Q: What does DFT (PBEsol) give for a fcc Pd(110) slab (16.4-Å-thick slab)?
A: The work function φ is 4.97 eV.
Experiment gives the (110) surface of Pd (Fm-3m) a work function of 5.2 eV (single crystal, (110) face, photoemission).

Task: estimate the DFT (PBE) result for a (010) thin film of CoNiSi<sub>2</sub> (ca. 12 Å thick, in the ordered crystal's own setting, outermost Co sites occupied by Ir).
Answer: work function φ 4.56 eV

Task: estimate the DFT-LDA result for the (001) surface of orthorhombic NiGe [Pnma] (5.8 Å film).
Answer: work function φ 4.51 eV

Task: estimate the DFT (PBEsol) result for a (110) thin film of TaC (thickness of about 8 Å, with substitution of the outermost Ta by Nb).
Answer: work function φ 3.86 eV

Q: What does DFT (PBE) give for a monoclinic IrCo<sub>2</sub>(001) slab [C2/c, monoclinic] (10.4-Å-thick slab)?
A: The work function φ is 5.14 eV.

Q: What does DFT (PBEsol) give for a trigonal CoCu(10-10) slab [P-3m1, trigonal] (6.5-Å-thick slab)?
A: The work function φ is 4.83 eV.

Q: What does DFT (PBEsol) give for the (0001) surface of Pt2Ga3 [P-3m1] (10.5 Å film)?
A: The work function φ is 4.38 eV.

Q: What does DFT (PBE) give for the (110) surface of ZrWTe8 [P422] (18.3 Å film)?
A: The work function φ is 3.96 eV.

Task: estimate the DFT (PBE) result for a hexagonal SiC(10-10) slab [P6<sub>3</sub>/mmc, hexagonal] (12.5-Å-thick slab).
Answer: work function φ 5.90 eV
Measurements on SiC (alpha, P63mc) find a work function of 4.6 eV (300 K).

Q: What does DFT-LDA give for the (11-20) surface of NiAs-type CrSb [P63/mmc] (4.0 Å film)?
A: The work function φ is 5.14 eV.

Task: estimate the RPBE result for a (001) film of Pt2Ni3Cu (about 12 Å thick ({101} on the underlying tetragonal axes), with Pd for the outermost Ni) (remark: doubtful).
Answer: work function φ 5.15 eV

Task: estimate the DFT (PBE) result for a trigonal NbVN<sub>2</sub>(11-20) slab [P3m1, trigonal] (9.2-Å-thick slab).
Answer: work function φ 3.63 eV

Task: estimate the DFT-LDA result for a tetragonal NiAgCu<sub>2</sub>(100) slab [I-4m2, tetragonal] (3.7-Å-thick slab).
Answer: work function φ 4.95 eV

Q: What does DFT-LDA give for a sheet of TiSnS4 [P2/m] (1 layer)?
A: The work function φ is 6.28 eV.

Q: What does DFT-LDA give for a hexagonal SrLaGe<sub>4</sub>(11-20) slab [P6/mmm, hexagonal] (6.6-Å-thick slab)?
A: The work function φ is 3.84 eV.

Task: estimate the r2SCAN meta-GGA result for an orthorhombic MgAg<sub>2</sub>(001) slab [Cmcm, orthorhombic] (7.1-Å-thick slab) (remark: doubtful: the k-mesh, or the interpolation on it, may be too coarse).
Answer: work function φ 4.25 eV

Q: What does DFT-LDA give for a freestanding sheet of hexagonal NbSe<sub>2</sub> [P6<sub>3</sub>/mmc, hexagonal] (N = 2 layers)?
A: The work function φ is 5.83 eV.
Experimentally, NbSe2 (P63/mmc) has a work function of 5.9 eV.

Task: estimate the DFT (PBE) result for the (110) surface of Fe2CoPd [P4/mmm] (3.9 Å film).
Answer: work function φ 4.60 eV

Task: estimate the r2SCAN meta-GGA result for a (111) thin film of Al (thickness of about 12 Å, with substitution of the outermost Al by Sb).
Answer: work function φ 4.09 eV

Task: estimate the DFT (PBEsol) result for a sheet of 3R-TaSe2 [R3m] (1 layer).
Answer: work function φ 5.44 eV
When TaSe2 (P63/mmc) is measured, the work function is 5.5 eV (film, 4 layers, in-situ ultraviolet photoemission).

Q: What does DFT (PBEsol) give for a trigonal WSiGe(0001) slab [P3<sub>2</sub>12, trigonal] (4.5-Å-thick slab)?
A: The work function φ is 4.61 eV.

Q: What does DFT (PBE) give for a rhombohedral PbSnSb<sub>2</sub>(11-20) slab [R3m, rhombohedral] (6.2-Å-thick slab)?
A: The work function φ is 4.09 eV.

Q: What does RPBE give for a neutral Te antisite on the Bi site (Te<sub>Bi</sub>) in a sheet of GeBi<sub>2</sub>Te<sub>4</sub> (supercell of 28 atoms at an in-plane biaxial strain of +1%)?
A: The work function φ is 4.25 eV.

Q: What does DFT-LDA give for a freestanding sheet of 3R-NbS<sub>2</sub> [R3m, rhombohedral] (N = 3 layers)?
A: The work function φ is 6.37 eV.

Q: What does DFT (PBE) give for the (10-10) surface of NiCdSn2 [P-3m1] (7.3 Å film)?
A: The work function φ is 4.15 eV.

Task: estimate the DFT (PBEsol) result for a trigonal WMoN<sub>2</sub>(11-20) slab [P3m1, trigonal] (4.4-Å-thick slab).
Answer: work function φ 3.71 eV

Task: estimate the DFT (PBEsol) result for Cl-site S (S<sub>Cl</sub>) in a sheet of YCl (5.56% S substitution) (remark: doubtful).
Answer: work function φ 4.55 eV

Task: estimate the r2SCAN meta-GGA result for a sheet of Nb2CS2 [R-3m] (1 layer) (remark: doubtful).
Answer: work function φ 5.73 eV

Q: What does r2SCAN meta-GGA give for a (001) thin film of In (thickness of about 9 Å, with substitution of the outermost In by Au)?
A: The work function φ is 4.46 eV.

Q: What does DFT (PBE) give for a hcp Ag(11-20) slab (5.9-Å-thick slab)?
A: The work function φ is 4.18 eV.
Experimentally, Ag (phase not stated) has a work function of 4.43 eV (approximate, surface-state dependent, photoelectric effect).

Task: estimate the optB88-vdW result for a freestanding sheet of monoclinic MnPS<sub>3</sub> [C2/m, monoclinic] (1L) (remark: not the ground state).
Answer: work function φ 5.39 eV
When MnPS3 (layered MPS3 structure, C2/m) is measured, the work function is 5.45 eV (few layers, 13 layers, (001) face, ARPES secondary electron cutoff).

Task: estimate the WC result for an ε-Cu<sub>3</sub>Sn(100) slab [Pmmn, orthorhombic] (6.4-Å-thick slab).
Answer: work function φ 4.55 eV